Computed values

r²SCAN run on hexagonal Hf4InPb2N2 (P6_3/mmc, hexagonal) finished: energy of formation = -0.93 eV/atom
r2SCAN+rVV10 run on rhombohedral Li6MgTe4 (R-3m, rhombohedral) finished: mean electron mass = 0.61 m_e
r²SCAN run on orthorhombic Sc4Mg2HfTaAs8 (Cmmm, orthorhombic) finished: computed band gap = 0.00 eV
HSE06 run on monoclinic ordered GeSe0.75S0.25 (Pm, monoclinic) finished: computed band gap = 1.48 eV; vs experiment: GeSe0.75S0.25 (alloy, Pnma): band gap 1.27 eV (nanostructure, diffuse reflectance)
r²SCAN run on Mg5Pt6Tl (P4/mmm) finished: volume = 16.1 Å³/atom
r²SCAN run on tetragonal Mn12Al14Pb3 (P4/mmm, tetragonal) finished: density = 5.88 g/cm³, energy above competing phases = 44 meV/atom, cohesive energy = 3.60 eV/atom, states at Fermi level = 0.45 per eV per atom
r²SCAN run on cubic RbRu2O6 (Fd-3m, cubic), neutral vacant O site finished: change of the net moment by a vacancy = 0.00 μB
the study of a defect in HSE06 (with r2SCAN's lattice and size correction) run on KZnScSeS2 (Cmc21), P on S's site finished: defect's donor level by HSE06, below the conduction-band bottom = 2.39 eV, defect's acceptor level by HSE06, above the valence-band top = 0.54 eV, defect's deepest level by HSE06, from the nearer band edge = 0.54 eV
the study of adsorption in HSE06+D4 (starting from r2SCAN+rVV10's structures) run on (010)-oriented monoclinic HgAl2S4 surface (Pc, monoclinic) finished: adsorption energy of CO by HSE06+D4 = -0.72 eV
HSE06 run on Sc3Au3Sb4 (I-43d) finished: computed band gap = 0.82 eV
r²SCAN run on cubic Zr3Ni3Sb4 (I-43d, cubic), neutral vacant Ni site, under nickel-rich conditions finished: defect formation energy = 1.19 eV
r2SCAN+rVV10 run on tetragonal TlBaCaY(C2O4)4·8H2O (I-4, tetragonal) finished: computed least direct gap = 3.51 eV
r²SCAN run on triclinic NaNi18CuIn41 (P1, triclinic) finished: net moment = 0.00 μB/atom
r²SCAN run on monoclinic CaGa4 (C2/m, monoclinic) finished: net moment = 0.00 μB/atom
r²SCAN run on monoclinic Ac2ScGaO6 (P2_1/c, monoclinic) finished: volume = 13.1 Å³/atom
r²SCAN run on (211)-oriented pyrite-type silica surface finished: surface energy = 0.51 J/m2; vs experiment: SiO2 (amorphous): mean surface energy 0.27 J/m² (surface enthalpy)